Formation energy: calculated and measured

rhombohedral Sb2Te3 (R-3m)
- calculated, HSE06 hybrid DFT: -0.123 eV/atom
- calculated, DFT-LDA: -0.117 eV/atom
- calculated, PBE0: -0.116 eV/atom
- calculated, GGA-PBEsol: -0.121 eV/atom
- calculated, r2SCAN meta-GGA: -0.132 eV/atom
- expt.: -56.5 kJ/mol, or -0.117 eV/atom (formation enthalpy, rhombohedral, 298 K)

CuSO4·5H2O (P-1)
- calculated, HSE06 hybrid DFT: -1.119 eV/atom
- calculated, DFT-LDA: -1.325 eV/atom
- calculated, PBE0: -1.12 eV/atom
- calculated, r2SCAN meta-GGA: -1.11 eV/atom
- calculated, GGA-PBEsol: -1.133 eV/atom
- expt.: -2279.7 kJ/mol for CuSO4(H2O)5, or -1.1251 eV/atom (formation enthalpy)
- expt.: -2280 kJ/mol for CuSO4(H2O)5, or -1.125 eV/atom (formation enthalpy, triclinic)

B20 PtAl
- calculated, DFT-LDA: -1.077 eV/atom
- calculated, HSE06 hybrid DFT: -1.238 eV/atom
- calculated, GGA-PBEsol: -1.057 eV/atom
- calculated, r2SCAN meta-GGA: -1.11 eV/atom
- calculated, PET-OMAD-S (machine-learned potential): -1.042 eV/atom
- expt.: -199.9 kJ/mol, or -1.036 eV/atom (formation enthalpy, quoted from the de Boer and Pretorius compilations)
- expt.: -47.95 kcal/mol, or -1.04 eV/atom (formation enthalpy, 298 K)

GdAlO3 perovskite (Pnma)
- calculated, LAK: -3.527 eV/atom
- calculated, GGA-PBEsol: -3.378 eV/atom
- calculated, PBE0: -3.424 eV/atom
- calculated, r2SCAN meta-GGA: -3.579 eV/atom
- calculated, GGA-PBE: -3.248 eV/atom
- expt.: -1785 kJ/mol, or -3.7001 eV/atom (formation enthalpy, perovskite, 298 K)